Calculated properties

Task: estimate the PBE+rVV10L result for substitutional silicon on the indium site (next to 1 In and 3 Se) in Ga1 In3 Se3 Te1 in P3m1, #156 (x_Si = 16.7%) (remark: doubtful).
Answer: net magnetic moment of the simulation cell (spin only) 0.184 Bohr magnetons and maximum local spin moment 0.040 Bohr magnetons

Q: What does GFN1-xTB (tight binding) give for Ge3 Si3 Sn2 in P3m1, #156?
A: The VRH shear modulus G is 23.55 GPa, the Young's modulus E in the Hill approximation is 63.29 GPa, the C11 is 97.86 GPa, the C12 is 50.32 GPa, the C13 is 48.58 GPa and the C33 is 119.7 GPa.

Q: What does DFT-LDA give for the (010) surface of AuAl in P21/m (7.0 Å film)?
A: The density of electronic states g(E) within roughly 0.4 eV on either side of the Fermi level is 0.333 states/eV per atom.

Q: What does rev-vdW-DF2 give for a sheet of P2 Pt1 Se6 Sn1 in C2, #5 (2-layer-thick film)?
A: The valence band maximum below the vacuum level is 5.55 eV.

Task: estimate the DFT-LDA result for a (110) slab of C1b MnPtSb (8.8 Å thick layer).
Answer: surface energy γ 1.42 J m-2

Task: estimate the GGA-PBE result for MoP in P-6m2.
Answer: volume 14.6 A^3/atom
In the lab, MoP (P-6m2) shows a volume of 14.35 Å³/atom (diffraction).

Task: estimate the SevenNet-l3i5 (machine-learned potential) result for Al1 In3 O6 in R3, #146.
Answer: incompressibility 164 GPa

Task: estimate the GGA-PBEsol result for S substituting for O (site 1 of 9) in rhombohedral Ca3SiO5 in R3m (1 in 15).
Answer: length of lattice vector a 7.193 Å, c-axis length 25.60 Å, avg. dopant–NN distance 2.103 Å and lattice volume change on a per-atom basis 5.118 %

Task: estimate the DFT-LDA result for Ge1 Sn1 in Pmm2, #25.
Answer: density of electronic states g(E) within roughly 0.2 eV on either side of the Fermi level 0.116 states/eV per atom

Q: What does HSEsol give for Br2 O11 Te6 in Cmcm, #63?
A: The calculated widest band gap in the vicinity of the Fermi level is 3.604 eV and the calculated ε(lowest unoccupied) − ε(highest occupied) is 3.604 eV.

Q: What does PBE+D3(BJ) give for a sheet of Mo1 S1 Se1 in Cm, #8 (5-layer-thick film)?
A: The cleaving energy is 0.56 J m-2.

Q: What does r2SCAN+D4 give for anti-CdCl2-type Cs2O in R-3m (remark: doubtful: it includes the strain energy of another functional's geometry)?
A: The ΔH$_f$ is -1.16 eV per atom.
Measurements on it find a formation enthalpy of -346 kJ/mol (hexagonal, 298 K).

Q: What does TPSS give for C1 Hf1 N1 Zr1 in R3m, #160?
A: The density of electronic states g(E) within roughly 0.4 eV on either side of the Fermi level is 0.235 states/eV per atom.

Task: estimate the GGA-PBEsol result for Si substituting for Sb (site 4 of 5) in In6PSb5 in Pm (1 in 10).
Answer: substitution energy E$_{sub}$ 1.01 eV

Task: estimate the r2SCAN+D4 result for a sheet of Bi1 I1 Te1 in P6$_3$mc, #186 (4-layer-thick film).
Answer: cleaving energy 0.22 J m-2

Task: estimate the PBE+D3(BJ) result for a neutral tin-on-platinum antisite defect in Pt1 S2 Se2 Sn1 in P3m1, #156 (24 atoms per supercell).
Answer: mean outward displacement of first-shell atoms from the defect site 0.170 Å and largest host-atom relaxation distance 0.182 Å

Q: What does GGA-PBEsol give for Ge1 Hf1 O8 Si1 Sn1 in I$\bar{4}$m2, #119?
A: The volume is 11.1 A^3/atom.

Q: What does DFT-LDA give for a sheet of 3R-MoS$_2$ (2-layer-thick film) (remark: doubtful)?
A: The valence band maximum below the vacuum level is 5.65 eV.
In the lab, MoS2 (2H monolayer, P63/mmc) shows an ionisation energy of 6.02 eV (monolayer, UPS).

Q: What does r2SCAN+D3(BJ) give for B substituting for Si in SiO2 in I4/mcm (1 in 8)?
A: The length of lattice vector a is 5.602 Å, the c-axis length is 4.624 Å, the average distance from the dopant site to its 4 nearest neighbors is 1.499 Å and the lattice volume change on a per-atom basis is -1.549 %.

Q: What does GGA-PBEsol give for a (11$\bar{2}$0) slab of ilmenite NaBiO$_3$ (11.2 Å thick layer)?
A: The surface energy γ is 0.94 J m-2.

Q: What does MACE-MPA-0 (machine-learned potential) give for the (010) surface of MgCd3O4 in Amm2 (13.0 Å film)?
A: The surface energy γ is 0.72 J m-2.

Q: What does r²SCAN give for In substituting for Si (5-fold site) in LaPt2Si2 in Cmme (1 in 12)?
A: The density of electronic states g(E) within roughly 0.4 eV on either side of the Fermi level is 0.436 states/eV per atom.

Task: estimate the GGA-PBEsol result for the (010) surface of NiSi in Pmmn (11.4 Å film).
Answer: density of electronic states g(E) within roughly 0.2 eV on either side of the Fermi level 0.357 states/eV per atom

Q: What does SevenNet-0 (machine-learned potential) give for Si2 Ti1 Zr1 in Pmn2$_1$, #31?
A: The volume is 16.4 A^3/atom.